{"formula": "ordered Zr0.5Ti0.5O2", "sg": "I-4m2, No. 119", "case": "-0.5% [110] uniaxial strain", "experimental value": "unstrained Zr0.5Ti0.5O2 (alloy, Pbcn): band gap 3.65 eV (diffuse reflectance at room temperature)", "xc": "r²SCAN", "calculated minimum direct band gap [eV]": 2.967}
{"formula": "Cs2Ge2Cl3Br3", "sg": "P-4m2, No. 115", "case": "under an applied pressure of 2 GPa", "xc": "GGA-PBEsol", "calculated minimum direct band gap [eV]": 0.468}
{"formula": "La2BiAlO6", "sg": "P-6m2", "case": "on the lattice of La2YAlO6", "xc": "GGA-PBE", "calculated bandgap energy [eV]": 2.33}
{"formula": "InBa2NbO6", "sg": "P4/mmm, No. 123", "xc": "GGA-PBEsol", "heat of formation [eV atom⁻¹]": -2.69}
{"formula": "Al3PAs2", "sg": "I-4m2, No. 119", "case": "-1.5% [100] uniaxial strain", "xc": "GFN1-xTB (tight binding)", "atomic volume [Å³ per atom]": 21.4}
{"formula": "Sc2In3Ga3O12", "sg": "R3, No. 146", "xc": "MACE-MPA-0 (machine-learned potential)", "atomic volume [Å³ per atom]": 11.7}
{"formula": "ordered RbCl0.5Br0.5", "sg": "P4/mmm, No. 123", "case": "under biaxial strain of -1.5% in the (001) plane", "xc": "GGA-PBE", "atomic volume [Å³ per atom]": 33.6}
{"formula": "ScTa", "sg": "P4/mmm, No. 123", "xc": "GGA-PBEsol", "lowest zone-center optical phonon frequency (negative if imaginary) [1/cm]": 69.58}
{"formula": "CoAg2Cu", "sg": "Pmm2, No. 25", "case": "under biaxial strain of +3% in the (001) plane", "xc": "WC", "remark": "doubtful", "average Fermi velocity [10⁵ m/s]": 2.572}
{"formula": "CoNiSi2", "sg": "P4/mmm, No. 123", "case": "under biaxial strain of -2.4% in the (100) plane", "xc": "PET-OMat-S (machine-learned potential)", "atomic volume [Å³ per atom]": 10.9}
{"formula": "Ca2SnPBr3", "sg": "P4/mmm, No. 123", "case": "uniaxially strained by +1.5% along [100], zero transverse strain", "xc": "SevenNet-l3i5 (machine-learned potential)", "strain energy per atom [meV atom⁻¹]": 1.384, "axial stress under uniaxial loading (tensile positive) [GPa]": 0.969}
{"formula": "MnMoO3F2", "sg": "Cmcm, No. 63", "xc": "r²SCAN", "total magnetic moment per atom [Bohr magnetons per atom]": 0.00}
{"formula": "ZrSiC2", "sg": "Pm, No. 6", "xc": "PET-OMat-S (machine-learned potential)", "atomic volume [Å³ per atom]": 12.0}
{"formula": "TiTaMo6", "sg": "P4/mmm, No. 123", "case": "+1% [100] uniaxial strain", "xc": "GGA-PBE", "lattice parameter c [Å]": 6.345, "density [g/cm^3]": 10.38, "mean NN distance [Å]": 2.738, "smallest first-neighbour distance of titanium [Å]": 2.734, "maximum distance from Ti to its first-shell neighbors [Å]": 2.763, "average strain perpendicular to the loading direction [%]": -0.332}
{"formula": "orthorhombic perovskite BaTiO3", "case": "under an applied pressure of 10 GPa", "experimental value": "BaTiO3 (Amm2): a = 3.99, b = 5.669, c = 5.682 Å (diffraction, on the paper's own axes); BaTiO3 (P4mm) at ambient pressure: density 5.9 g/cm³", "xc": "GGA-PBEsol", "cell parameter a [Å]": 3.907, "lattice parameter b [Å]": 5.524, "lattice parameter c [Å]": 5.524, "density [g/cm^3]": 6.496, "mean NN distance [Å]": 2.110, "maximum distance from Ba to its first-shell neighbors [Å]": 2.767}
{"formula": "RuCoTiSi6", "sg": "I4mm, No. 107", "xc": "GGA-PBE", "total DOS at the Fermi energy [states/eV per atom]": 0.450}
{"formula": "Pb2ZrTiO6", "sg": "I4mm", "case": "+1% biaxial strain in the (001) plane", "xc": "SCAN", "calculated minimum direct band gap [eV]": 2.920}
{"formula": "YNiBi", "sg": "F-43m, No. 216", "case": "at the lattice parameters of YPtBi", "xc": "BLYP", "GH [GPa]": 23.79, "modulus of elasticity (Hill average) [GPa]": 59.11, "elastic modulus C11 [GPa]": 83.27, "elastic modulus C12 [GPa]": 15.72, "elastic modulus C44 [GPa]": 18.76, "max. atomic spin moment ms [Bohr magnetons]": 0.000}
{"formula": "Zr2WMoS8", "sg": "P3m1, No. 156", "xc": "PBE+D3(BJ)", "heat of formation [eV atom⁻¹]": -1.13}
{"formula": "rock-salt SrS", "sg": "Fm-3m", "case": "at 1.5 GPa", "experimental value": "SrS (cubic, Fm-3m) at ambient pressure: melting point 2226 °C, or 2499 K", "xc": "r²SCAN", "hole effective mass mh* harmonically averaged over directions [m0]": 0.550, "Tm [K]": 2919}
{"formula": "CsCl-type FeAl", "experimental value": "ordered moment 0 μB (for Fe)", "xc": "r²SCAN", "DOS within ~0.2 eV of EF [states/eV per atom]": 1.313, "degree of spin polarisation around EF [%]": -76.38, "max. atomic spin moment ms [Bohr magnetons]": 2.215}
{"formula": "HgMnS2", "sg": "R3m, No. 160", "xc": "LDA", "remark": "not the ground state", "atomic volume [Å³ per atom]": 22.3}
{"formula": "Li2MnCoP2", "sg": "P-4m2, No. 115", "xc": "GGA-PBE", "remark": "without LO-TO splitting", "highest Γ-point phonon frequency [1/cm]": 412}
{"formula": "ZnMn2Se4", "sg": "Fd-3m", "xc": "GGA-PBE", "DOS within ~0.4 eV of EF [states/eV per atom]": 0.443, "degree of spin polarisation around EF [%]": 61.29, "max. atomic spin moment ms [Bohr magnetons]": 3.773}